Computed values

| Formula | Space group | System | Functional | Calculated minimum direct energy gap [eV] | measured |
|---|---|---|---|---|---|
| ZnMgO2 | R-3m | biaxial ε_∥ = +2%, (0001) plane | DFT (LDA) | 2.567 | ZnMgO2 (alloy, P63mc): band gap = 4.5 eV (film) |
| chalcopyrite zinc silicon phosphide | I-42d | - | HSE06@PBE | 1.986 | smallest direct gap = 2.96 eV (chalcopyrite, 298 K, at Gamma) |
| Zn4HgS4Se | R3m | - | DFT-PBEsol | 0.874 | - |
| Sb2Se2Te | - | sheet | HSE06@PBE | 1.368 | - |